## B1 barium monoxide, K-for-Ba substitution (K_Ba)
r²SCAN, against HSE06's band edges results
acceptor transition level of the dopant relative to the valence-band maximum: 0.25 eV
ionization energy of the deepest defect level, measured from the nearer band edge: 0.25 eV

## MgTa2O6 (space group P312)
DFT-HSE06 results
cell volume per atom: 12 A^3/atom
lab value: MgTa2O6 (P42/mnm): volume = 11.38 Å³/atom (diffraction)

## Nb3Hf8RbN12 (space group P-6m2)
DFT-r2SCAN results
rigidity modulus: 131 GPa
Young's modulus E: 332 GPa

## In3Zr2K (space group I4/mmm)
r²SCAN+rVV10 results
bulk modulus K: 18 GPa